| crystal | space group | theory | remark | result | measured |
|---|---|---|---|---|---|
| smithsonite (ZnCO3) | R-3c | revTPSS, Reuss's bound, as under hydrostatic pressure | - | bulk modulus 121 GPa | bulk modulus 124 GPa |
| thiospinel Cr2ZnS4 | - | revPBE | - | volume 18 Å³/atom | volume 17.72 Å³/atom (diffraction) |
| La2S3 | Pnma | AM05 | - | lattice constant a 7.507 Å; lattice constant b 4.122 Å; lattice constant c 15.673 Å | a = 7.66, b = 4.22, c = 15.95 Å (diffraction, on the paper's own axes) |
| palmierite-type Sr3P2O8 | - | BLYP | - | lattice constant a 5.526 Å; lattice constant c 20.169 Å | a = 5.389, c = 19.79 Å (rhombohedral, hexagonal axes) |
| Mn2Ta Laves phase | - | optB86b-vdW | - | volume 13 Å³/atom | volume 13.26 Å³/atom (diffraction) |
| olivine-type Cd2GeO4 | - | DFT (PBEsol) | - | lattice constant a 11.179 Å; lattice constant b 6.572 Å; lattice constant c 5.213 Å | a = 11.12, b = 6.57, c = 5.19 Å (diffraction, on the paper's own axes) |
| ZnNd2BaO5 | I4/mcm | r2SCAN0 | - | volume 15 Å³/atom | volume 14.72 Å³/atom (diffraction) |
| AlHfAu2 | Fm-3m | HSE06, corrected for spin-orbit coupling | - | formation energy -0.6 eV/atom | - |
| ZrCl4 | P2/c | PET-MAD (a learned potential that was trained on r2SCAN), at its own relaxed structure and not DFT's | - | volume 29 Å³/atom | volume 27.82 Å³/atom (diffraction) |
| Mo2N | I4_1/amd | revPBE+D3 | - | spin moment of Mo 0.00 μB | - |
| zinc-blende InSb | F-43m | HSE06, corrected for spin-orbit coupling | - | theoretical band gap 0.0 eV | band gap 0.16 eV |
| Mo3Fe2O8 | P6_3mc | HSE06+D3 | D3 may have made this false; in its own antiferromagnetic order | net magnetic moment 0.0 μB/atom | - |
| rock-salt ZrC | Fm-3m | PBE+D3 | - | isotropic shear modulus 171 GPa; isotropic Young's modulus 412 GPa; isotropic Poisson's ratio 0.205; elastic constant C11 497 GPa; elastic constant C12 102 GPa; elastic constant C13 102 GPa | shear modulus 172 GPa (single crystal, 298 K, carbon-deficient, C/Zr 0.89-0.94), Young's modulus 400 GPa (ceramic, typical value), Poisson's ratio 0.191, C11 472 GPa (cubic, single crystal, 298 K), C12 98.7 GPa (cubic, single crystal, 298 K) |
| CuCd(SeO3)2 | P21/c | r2SCAN+U | - | formation energy -1.1 eV/atom | - |
| KB6 | Pm-3m | HSE06+D3 | - | theoretical band gap 0.0 eV | - |
| CsCl-type PtSc | - | LAK | - | formation energy -1.3 eV/atom | formation enthalpy -209.6 kJ/mol, or -1.086 eV/atom |